Computed values

rhombohedral Sc3Ga2Al2N7 (R3m) / r²SCAN+D3(BJ)-ATM / V/N 9.8 A^3/atom
monoclinic Ag2Cd2InGa (Pm), +3.6% equibiaxial strain in (001) / DFT (r2SCAN) / V/N 20.8 A^3/atom
cubic Cd3In (Pm-3m), +2.4% equibiaxial strain in (001) / DFT (PBEsol) / lowest ω_opt(Γ) (< 0 if imaginary) 50.59 1/cm
rhombohedral LaFeO3 (R-3c), -2% uniaxial strain along [11-20] / DFT (r2SCAN) / net magnetic moment μ 0.98 μ_B/atom [measured: unstrained LaFeO3 (orthorhombic perovskite, Pnma): saturation moment per atom = 0.0088 μB (single crystal, in a saturating field, weak ferromagnetic moment of canted antiferromagnet, bulk)]
Zr2PdSi2 (C2/m) / DFT (r2SCAN) / V/N 17.1 A^3/atom
monoclinic C5FeO5 (C2/c) / PET-OMAD-S+D3(BJ) (machine-learned potential) / V/N 15.4 A^3/atom [measured: volume = 16.01 Å³/atom (diffraction)]
monoclinic Ba4CrCuF12 (C2/m) / SevenNet-l3i5 (machine-learned potential) / V/N 16.7 A^3/atom
wurtzite SiGe (P63mc) / hybrid DFT (HSE06) / computed band gap 1.00 eV [measured: Si0.5Ge0.5 (alloy, amorphous): optical gap = 1.45 eV (film, hydrogenated a-Si,Ge:H, about 50 at.% Ge, glow discharge, Tauc plot)]
Zr2Nb2Ge3 (C2/m) / DFT (r2SCAN) / near-Fermi-level density of states (DOS, window half-width ≈ 0.2 eV) 0.403 states/eV per atom
CuSn3O4 (P4mm) / DFT (LDA) / near-Fermi-level density of states (DOS, window half-width ≈ 0.2 eV) 0.218 states/eV per atom
trigonal Hf3Ta2AlC2 (P3m1) / DFT (r2SCAN) / volumetric mass density 12.23 g/cc / mean nearest-neighbor separation 2.414 Å / unit-cell parameter a 3.168 Å / cell parameter along the c axis 14.82 Å / average Hf-site bond length (first coordination sphere) 2.863 Å
tetragonal NbMoAl6 (P4/mmm), -4.5% uniaxial strain parallel to [001] / DFT (r2SCAN) / unit-cell parameter a 3.848 Å / cell parameter along the c axis 8.064 Å / volumetric mass density 4.877 g/cc / mean nearest-neighbor separation 2.721 Å / minimum first-shell coordination distance d_min of Mo 2.721 Å / longest center-to-vertex distance in the Mo coordination polyhedron 2.761 Å
C10H22MnN4O16P4 (P-1), at 5 GPa / rVV10 (remark: doubtful) / electron effective mass 5.30 m_0
hexagonal MgAu2Ga (P6_3/mmc), +1.5% equibiaxial strain in (11-20) / DFT (r2SCAN) / unit-cell parameter a 4.412 Å / cell parameter along the c axis 8.830 Å / volumetric mass density 11.05 g/cc / mean nearest-neighbor separation 2.701 Å / minimum first-shell coordination distance d_min of Ga 2.639 Å / longest center-to-vertex distance in the Ga coordination polyhedron 2.685 Å [measured: unstrained MgAu2Ga (P63/mmc): a = 4.402, c = 8.54 Å (297 K, X-ray diffraction)]
tetragonal Y4Ir3Au (P4/mmm), at 6 gigapascals / vdW-DF (remark: doubtful) / near-Fermi-level density of states (DOS, window half-width ≈ 0.2 eV) 0.424 states/eV per atom
rhombohedral ZnGaAsS (R3m), +0.8% equibiaxial strain in (0001) / hybrid DFT (HSE06) / unit-cell parameter a 3.973 Å / cell parameter along the c axis 19.17 Å / volumetric mass density 4.603 g/cc / mean nearest-neighbor separation 2.389 Å / minimum first-shell coordination distance d_min of As 2.429 Å / longest center-to-vertex distance in the As coordination polyhedron 2.450 Å
CdN4H8Cl2 (C2/m) / PET-OMat-S+D3(BJ) (machine-learned potential) (remark: without LO-TO splitting) / highest phonon wavenumber at q = 0 (without LO–TO splitting) 3376 1/cm
rhombohedral TlHF2 (R-3m) / N12 / hole effective mass mh* harmonically averaged over directions 3.497 m_0 / GH 4.24 GPa / polycrystalline Young's modulus (Hill) 11.94 GPa / C11 27.31 GPa / C12 15.68 GPa
monoclinic TaNb2BiO10 (Cm), at 8 gigapascals / DFT (r2SCAN) / V/N 12.7 A^3/atom
rhombohedral CSi5 (R32), -1% equibiaxial strain in (0001) / GFN1-xTB (tight binding) / V/N 17.3 A^3/atom
YPdGa (P-62m), -2.4% biaxial strain in the (0001) plane, other dimensions held / DFT (r2SCAN) (remark: doubtful) / near-Fermi-level density of states (DOS, window half-width ≈ 0.2 eV) 0.629 states/eV per atom / total energy per atom referenced to zero strain 17.72 meV per atom
monoclinic VTaS4 (P2/c) / hybrid DFT (HSE06) (remark: doubtful: a missing or small moment may come from starting with too little spin, or none) / computed band gap 0.00 eV
orthorhombic Au3BrI2 (Imm2) / HSEsol / computed band gap 0.96 eV
trigonal Hf2SnSe3Te3 (P3m1) / r²SCAN+D3(BJ) / V/N 28.7 A^3/atom
orthorhombic Co4PtFe (Pmm2) / LAK / net magnetic moment μ 1.81 μ_B/atom
tetragonal Ni3Bi (I4/mmm) / DFT (PBEsol) / C13 140.9 GPa / C33 193.5 GPa / C44 40.32 GPa / Poisson's ratio (Voigt–Reuss–Hill average) 0.388 / polycrystalline P-wave velocity 4.229 km/s / S-wave velocity of the polycrystalline material 1.812 km/s
orthorhombic Ba2LaTaO6 (Pmm2) / DFT (PBEsol) / V/N 17.7 A^3/atom
monoclinic La2Hf2O7 (C2/m) / DFT (PBEsol) / GH 24.74 GPa / polycrystalline Young's modulus (Hill) 68.95 GPa / Poisson's ratio (Voigt–Reuss–Hill average) 0.393 / polycrystalline P-wave velocity 4.699 km/s / S-wave velocity of the polycrystalline material 1.970 km/s
orthorhombic GeSeTe (Immm), at 3 gigapascals / r²SCAN+D3(BJ) / longest center-to-vertex distance in the Te coordination polyhedron 2.578 Å / volumetric strain -8.183 %
Ga8P7Sb (I-42m), -0.8% biaxial strain in the (001) plane / TPSS / hole effective mass mh* harmonically averaged over directions 0.205 m_0
triclinic AlTeF (P-1) / PET-MAD-S 1.6+D3(BJ) (machine-learned potential) / ΔHf -1.85 eV atom⁻¹
monoclinic CF4 (C2/c), at 4 gigapascals / rVV10 / lowest ω_opt(Γ) (< 0 if imaginary) 75.13 1/cm